With DFT-r2SCAN, we obtain for the neutral point defect La_Pd in tetragonal LaPdZnGe2 (I-4m2) (25-atom cell, chemical potentials of the pure elements) a formation enthalpy of 3.2 eV. Calculations on the point defect Cu_Ag in cubic MgTiAuAg (F-43m) (site fraction 1/8) with DFT-PBEsol yield a mean density of states in a window of roughly ±0.4 eV centred on EF of 0.605 states/eV per atom. Calculations on MnP-type zirconium monotelluride with optB86b-vdW yield a mean density of states in a window of roughly ±0.4 eV centred on EF of 0.491 states/eV per atom. With DFT-r2SCAN, we obtain for the neutral point defect Cu_i in tetragonal Sr2Cu3Se2O2 (I4/mmm) (36 atoms per supercell) a max. displacement of host atoms of 0.785 Å. Calculations on the (11-20) surface of MgLaAu2Zn2 (P-3m1) (6.7 Å film) with vdW-DF3-opt1 yield a work function φ of 4.1 eV. Calculations on the neutral point defect H_i in cubic ZnSn2 (Fm-3m) (24 atoms per supercell) with DFT-r2SCAN yield a max. displacement of host atoms of 0.219 Å. With r²SCAN+rVV10, we obtain for the neutral point defect N_i in trigonal trihydrogen hexacyanocobaltate (P-31m) (32 atoms per supercell) a calculated largest energy gap near the Fermi level of 4.228 eV and a calculated E_LUMO − E_HOMO of 4.228 eV. Calculations on Pt substituting for Ni in Ru3NiAl4 (I4/mmm) (1 in 4) with HISS yield a mean density of states in a window of roughly ±0.4 eV centred on EF of 0.256 states/eV per atom. With DFT-PBEsol, we obtain for the (10-10) surface of Al3PAs2 (P63mc) (6.9 Å film) an ionisation energy of 5.5 eV. With DFT (LDA), we obtain for a (1 0 0)-oriented surface of tetragonal YRhPO (P4/nmm) (5.9 Å thick film) a mean density of states in a window of roughly ±0.2 eV centred on EF of 0.526 states/eV per atom. With DD-r²SCANH, we obtain for the neutral point defect Be_i in tetragonal Be2Zn3SSe4 (I-4m2) (50 atoms per supercell) a calculated largest energy gap near the Fermi level of 1.816 eV and a calculated E_LUMO − E_HOMO of 1.816 eV. With DFT-r2SCAN, we obtain for tetragonal BaPdCuGa2 (P4/nmm) a mean density of states in a window of roughly ±0.2 eV centred on EF of 0.446 states/eV per atom. With EAM (force field), we obtain for a (10-10)-oriented surface of trigonal FeCo5 (P-3m1) (13.6 Å thick film) (remark: doubtful: the cells may differ in a second way, such as a distortion that only some of them made, so their differences needn't come from the stated change) a surface energy of 2.2 J/m^2. With HSEsol, we obtain for the point defect Nb_Mo in hexagonal MoIr3 (P6_3/mmc) (25% Nb substitution) a mean density of states in a window of roughly ±0.4 eV centred on EF of 0.428 states/eV per atom. With PET-OMat-S (machine-learned potential), we obtain for SnGeC3Si7 (Cm) a transverse acoustic velocity vT in polycrystalline form of 3.904 km/s and a Debye temperature from elastic constants of 518.7 K. With DD-RSH-CAM, we obtain for NaLa2FeO6 (R-3) (remark: doubtful) a calculated largest energy gap near the Fermi level of 1.766 eV. Calculations on the neutral point defect Va_V in cubic VRh7 (Fm-3m) (32 atoms per supercell) with r²SCAN+SOC yield a mean density of states in a window of roughly ±0.4 eV centred on EF of 1.036 states/eV per atom. With rev-vdW-DF2, we obtain for the point defect Br_C in MAX-phase Mo2GaC (site fraction 1/8) a mean density of states in a window of roughly ±0.4 eV centred on EF of 0.568 states/eV per atom. Calculations on the point defect Au_V in tetragonal lanthanum orthovanadate (site fraction 1/6) with mBEEF (remark: doubtful: it includes the strain energy of another functional's geometry) yield a substitutional energy of 12.1 eV. Calculations on a neutral Al vacancy (site 2 of 3) in InGa3Al3P7 (R3m) (42-atom cell) with DFT-r2SCAN yield a total spin magnetic moment of the cell of 2.981 μ_B and a largest local spin magnetic moment μ_spin of 0.418 μ_B. With r²SCAN+D3(BJ), we obtain for the (100) surface of CaRh2GaSi (I4mm) (8.2 Å film) a mean density of states in a window of roughly ±0.2 eV centred on EF of 0.531 states/eV per atom. Calculations on a (1 0 1)-oriented surface of tetragonal Y3ScAg2 (P4/mmm) (10.2 Å thick film) with DFT-r2SCAN yield a mean nearest-neighbour distance of 3.100 Å, a separation of the film's two opposite outermost atomic planes of 8.799 Å and a minimum atomic pair distance r_min of 2.965 Å. With DFT-PBEsol, we obtain for CsCl-type neptunium monoarsenide (Pm-3m) a volume per atom of 20 Å³/atom. As measured, NpAs (Fm-3m) has a volume of 24.67 Å³/atom (diffraction). With DFT (LDA), we obtain for a (0 1 0)-oriented surface of monoclinic CsCuAs (C2/m) (4.1 Å thick film) an ionisation energy of 2.9 eV.